Calculated properties

## ordered HfS0.5Se1.5 (P3m1, no. 156), (0001) in-plane biaxial strain of -1%
HSE results
calculated smallest direct gap: 1.979 eV
experimental value: unstrained HfS0.5Se1.5 (alloy, P-3m1): band gap 1.35 eV (300 K, optical absorption edge)

## NaLi2CrO4 (I-42m), at 2.5 GPa
MACE-MPA-0 (machine-learned potential) results
volume: 11.2 Å³ per atom

## YSO (P1, no. 1)
r²SCAN results
calculated band gap: 2.25 eV

## CGa4F6O (R3m, no. 160), at a pressure of 1 GPa
vdW-DF3-opt2 results
volume: 16.6 Å³ per atom

## Pd5SnTe2 (I4/mmm), -1% biaxial strain in the (001) plane
r²SCAN+D3(BJ) results
density of states within about 0.2 eV of the Fermi level: 0.318 states/eV per atom
energy relative to the unstrained cell: 1.637 meV/atom
mean in-plane stress, positive in tension: -1.500 GPa

## C18H8B2N4O4 (P-1, no. 2), at a pressure of 1 GPa
r²SCAN+D3(BJ) results
remark: doubtful
hole mass (harmonic mean over directions): 0.998 m_e

## Au4Ge (I4/m, no. 87)
HSE results
remark: without LO-TO splitting
highest zone-center phonon frequency: 124 cm⁻¹

## ordered Sr0.25Ba0.75Au (P3m1, no. 156), lattice parameters set to SrCa3Au4 values
GGA-PBEsol results
elastic constant C33: 11.32 GPa
elastic constant C44: 14.60 GPa
Poisson's ratio (Hill average): 0.346
longitudinal speed of sound in a polycrystal: 2.079 km/s
transverse speed of sound in a polycrystal: 1.009 km/s
elastic Debye temperature: 110.0 K

## Be8CoIrAl2 (P-4m2)
PBEsol0 results
remark: doubtful: the k-points may have missed a band edge, or a crossing of bands
calculated band gap: 1.37 eV

## WNb2S2Se2Te2 (P3m1, no. 156)
r²SCAN+rVV10 results
density: 6.837 g/cm³
mean distance to the nearest neighbour: 2.595 Å
lattice constant a: 3.404 Å
lattice constant c: 40.99 Å
mean distance from the Nb site to its 6 nearest neighbours: 2.677 Å

## Nb8Pb (I4/mmm)
r²SCAN+SOC results
density of states within about 0.2 eV of the Fermi level: 1.077 states/eV per atom

## Nd2CuO4 (I4/mmm, no. 139)
r²SCAN-L results
net magnetic moment: 0.83 μB per atom

## SiSe2 (P-3m1, no. 164), (0001) in-plane biaxial strain of +2.25%
HSE06+D3 results
mean electron effective mass: 0.33 electron masses

## SrYGa8 (C2/m, no. 12)
MACE-MPA-0 (machine-learned potential) results
remark: doubtful: it relaxed to a cell whose proportions differ from the given one's by over 8%
formation energy: -0.40 eV per atom

## BaSr3Pt4Te4 (C2/m, no. 12)
HISS results
calculated band gap: 0.00 eV

## CuAgGa4As2Te4 (C222), at 4 GPa
HSEsol results
calculated smallest direct gap: 0.944 eV

## Ti2WC2 (P4/mbm, no. 127)
r²SCAN results
formation energy: -0.46 eV per atom

## MgNb2C (R3m, no. 160)
GGA-PBEsol results
elastic Debye temperature: 467.1 K

## LiTiPtGa (F-43m, no. 216), lattice parameters set to LiZrPtGa values
r²SCAN results
calculated smallest direct gap: 1.537 eV

## AsSb5 (Cm, no. 8), (001) in-plane biaxial strain of -0.8%
MS-B86bl results
calculated band gap: 0.00 eV

## YVNi4 (F-43m, no. 216)
r²SCAN results
remark: not the ground state
density of states within about 0.2 eV of the Fermi level: 0.962 states/eV per atom
spin polarisation near the Fermi level: 24.07 %
largest spin moment on one atom: 2.371 μB

## SnGe4Pb (P3m1)
r²SCAN results
density of states within about 0.2 eV of the Fermi level: 0.095 states/eV per atom

## Sc3Pd2Al4 (P-6), on the lattice of Sc3Pd2In4
PET-OMAD-S (machine-learned potential) results
shear modulus (Hill average): 34.47 GPa
Young's modulus (Hill average): 85.48 GPa
elastic constant C11: 99.90 GPa
elastic constant C12: 26.08 GPa
elastic constant C13: 44.44 GPa
elastic constant C33: 66.21 GPa

## Ta2Mo4C3 (Cm, no. 8)
GGA-PBEsol results
formation energy: -0.33 eV per atom

## PtCu6Ge (P-6m2, no. 187)
MS1 results
volume: 12.2 Å³ per atom

## Cu2NiSiSe4 (Pmn21, no. 31)
HSE results
largest spin moment on one atom: 1.420 μB

## Ba2WAgO6 (C2/m, no. 12)
PET-OMat-S (machine-learned potential) results
remark: without LO-TO splitting
highest zone-center phonon frequency: 757 cm⁻¹

## KCuC2 (P4/mmm)
r²SCAN results
formation energy: 0.17 eV per atom

## KLuO2 (P63/mmc), at 20 GPa
HSE06+BSE results
remark: doubtful
binding energy of the lowest direct exciton: 0.897 eV
energy of the lowest bright exciton: 5.093 eV
refractive index at 589 nm with excitons: 1.956

## CoPt5Zn4 (P4/mmm, no. 123)
GGA-PBEsol results
volume: 13.8 Å³ per atom

## Y6In3O2 (I4/mmm, no. 139), (001) in-plane biaxial strain of +0.8%
r²SCAN+D3(BJ)-ATM results
volume: 24.6 Å³ per atom

## BaSn2O3 (C2/c)
HSE results
shortest distance from Sn to its first shell of neighbours: 2.046 Å
longest distance from Sn to its first shell of neighbours: 2.101 Å